{"formula": "CoFe4Pt3", "sg": "P-1, triclinic", "xc": "GGA-PBEsol", "volume per atom [Å^3/atom]": 12.8}
{"formula": "(0001)-oriented Sn2Ta surface", "sg": "P6222, hexagonal", "case": "7.4 Å film", "xc": "optPBE-vdW", "remark": "doubtful: it includes the strain energy of another functional's geometry", "γ_surf [J m⁻²]": 1.28}
{"formula": "HLi3O4Te", "sg": "P21/m, monoclinic", "case": "Cu_Li (site 1 of 2), 1 in 12", "xc": "HSE06+D3(BJ)", "calculated widest band gap in the vicinity of the Fermi level [eV]": 3.315, "calculated E_LUMO − E_HOMO [eV]": 3.315}
{"formula": "UFeSi", "sg": "Pnma", "case": "(010) surface, 3.8 Å film", "xc": "GGA-PBEsol", "γ_surf [J m⁻²]": 1.77}
{"formula": "Bi4O10SiSn", "sg": "Cm, monoclinic", "xc": "GW (G0W0 from HSE06)", "median energy of optical transitions [eV]": 8.580}
{"formula": "NbO-type molybdenum mononitride", "case": "C_N, 1 in 12", "xc": "MS-B86bl", "electronic density of states near the Fermi level (within about 0.4 eV) [states/eV per atom]": 0.367}
{"formula": "RhZn15", "sg": "P312, trigonal", "xc": "r²SCAN", "electronic density of states near the Fermi level (within about 0.4 eV) [states/eV per atom]": 0.226}
{"formula": "MgSrZn", "sg": "P4/nmm, tetragonal", "xc": "r2SCAN+rVV10+SOC", "calculated electronic band gap [eV]": 0.00}
{"formula": "(100)-oriented As2FeRhSr surface", "sg": "I-4m2, tetragonal", "case": "7.9 Å film", "xc": "GGA-PBEsol", "remark": "doubtful", "net spin moment [μB/atom]": 0.13}
{"formula": "BaN2Ti", "sg": "P4/nmm, tetragonal", "case": "V_N[0] (4-fold site), 32-atom cell", "xc": "GGA-PBEsol", "remark": "doubtful", "total spin moment per cell [μB]": 0.093, "largest on-site spin moment [μB]": 0.008}
{"formula": "perovskite lanthanum scandate", "case": "P_O (4-fold site), 1 in 24", "xc": "HSE06", "calculated widest band gap in the vicinity of the Fermi level [eV]": 2.673, "calculated E_LUMO − E_HOMO [eV]": 1.576, "total spin moment per cell [μB]": 1, "largest on-site spin moment [μB]": 0.460, "observed": "undoped LaScO3 (Pnma): band gap 6.0 eV (onset of optical conductivity)"}
{"formula": "AlAs2Ba4InSn2", "sg": "Pm, monoclinic", "xc": "r²SCAN", "Debye temperature from elastic constants [K]": 181.1}
{"formula": "MnReSi2Sr2", "sg": "P-4m2, tetragonal", "xc": "HISS", "electronic density of states near the Fermi level (within about 0.4 eV) [states/eV per atom]": 0.426, "near-EF spin polarization [%]": 6.71, "largest on-site spin moment [μB]": 3.975}
{"formula": "(11-20)-oriented BrF2Rb surface", "sg": "R-3m, rhombohedral", "case": "6.8 Å film", "xc": "GGA-PBEsol", "conduction band minimum below the vacuum level [eV]": 2.99}
{"formula": "Mo3Nb4W2", "sg": "P-3m1, trigonal", "case": "Zr_Nb (14-fold site), 1 in 16", "xc": "r²SCAN", "substitution energy [eV]": 0.52}
{"formula": "Hf5SSe8Te", "sg": "Cm", "xc": "r2SCAN+rVV10", "hole eff. mass (directional harmonic avg.) [m₀]": 0.281}
{"formula": "CGe3Mo5", "sg": "P63/mcm, hexagonal", "case": "V_Ge[0], 36-atom cell, from the pure elements", "xc": "LDA", "remark": "doubtful: it includes the strain energy of another functional's geometry", "E_f [eV]": 2.90}
{"formula": "Mg3PtAl3Ge2", "sg": "P-62m", "case": "Si substituting for Ge, 1 in 6", "xc": "HSE06", "remark": "doubtful", "electronic density of states near the Fermi level (within about 0.4 eV) [states/eV per atom]": 0.201}
{"formula": "CuCNS", "sg": "P63mc", "case": "In substituting for Cu, 1 in 18", "xc": "r2SCAN+D3(BJ)", "calculated widest band gap in the vicinity of the Fermi level [eV]": 2.068, "calculated E_LUMO − E_HOMO [eV]": 2.068, "observed": "undoped CuCNS (P63mc): band gap 3.6 eV"}
{"formula": "(100)-oriented Ag5InSr surface", "sg": "I-4m2, tetragonal", "case": "7.2 Å film", "xc": "HSEsol", "electronic density of states near the Fermi level (within about 0.2 eV) [states/eV per atom]": 0.300}
{"formula": "Al3Pt2Y", "sg": "P-3m1, trigonal", "case": "Zn_Al, 1 in 27", "xc": "HSE06", "remark": "doubtful: it includes the strain energy of another functional's geometry", "substitution energy [eV]": 0.53}
{"formula": "Ba2LuSbO6", "sg": "Fm-3m", "case": "neutral Sb vacancy, 40-atom cell, from the pure elements", "xc": "MACE-MPA-0 (machine-learned potential)", "E_f [eV]": 13.08}
{"formula": "Na4In4AsP3", "sg": "P1", "xc": "r2SCAN+D3(BJ)", "remark": "doubtful: it includes the strain energy of another functional's geometry", "mixing enthalpy with respect to C2/m NaInP and C2/m NaInAs [meV/atom]": 1.008}
{"formula": "(10-10)-oriented MoRh2Ti3 surface", "sg": "P-3m1, trigonal", "case": "7.5 Å film", "xc": "r²SCAN", "mean NN distance [Å]": 2.484, "extent of the slab's atomic coordinates along the surface normal [Å]": 6.168, "smallest interatomic separation [Å]": 2.276}
{"formula": "Co2Ge2TiZr3", "sg": "Pm, monoclinic", "xc": "GGA-PBEsol", "volume per atom [Å^3/atom]": 16.5}
{"formula": "gadolinium pyrogermanate", "sg": "C2/m, monoclinic", "case": "S_O (site 3 of 3), 1 in 21", "xc": "r²SCAN", "total spin moment per cell [μB]": 42, "largest on-site spin moment [μB]": 6.925}
{"formula": "Cd6HgSe3Te4", "sg": "Imm2", "xc": "r²SCAN", "lattice parameter a [Å]": 4.525, "lattice constant b [Å]": 4.526, "c lattice constant [Å]": 44.37}
{"formula": "CuMn2Se4", "sg": "I41/amd, tetragonal", "case": "Co_Mn, 1 in 8", "xc": "r²SCAN", "electronic density of states near the Fermi level (within about 0.4 eV) [states/eV per atom]": 0.371, "near-EF spin polarization [%]": 83.57, "total spin moment per cell [μB]": 24.05, "largest on-site spin moment [μB]": 3.884}
{"formula": "δ-Al3Ni2", "case": "Fe_Al (11-fold site), 1 in 18", "xc": "PBEsol+SOC", "electronic density of states near the Fermi level (within about 0.4 eV) [states/eV per atom]": 0.378, "total spin moment per cell [μB]": 3.27, "largest on-site spin moment [μB]": 2.773, "magnitude of the largest atomic orbital magnetic moment [μB]": 0.098}
{"formula": "Sr2AlGeP", "sg": "P21/m", "xc": "r²SCAN", "electron effective mass m* [m₀]": 0.49}
{"formula": "Au8In3La3", "sg": "P-1, triclinic", "case": "Au_La[0] (17-fold site), 28-atom cell, from the pure elements", "xc": "r²SCAN", "remark": "doubtful: it includes the strain energy of another functional's geometry", "E_f [eV]": 3.36}
{"formula": "O5RuW", "sg": "Pmma, orthorhombic", "case": "V_O[0] (next to 2 Ru and 1 W), 28-atom cell", "xc": "PBEsol+DMFT", "largest persistent d-electron local moment in the paramagnet [μB]": 0.273, "instantaneous d-shell moment (maximum over sites) [μB]": 1.595}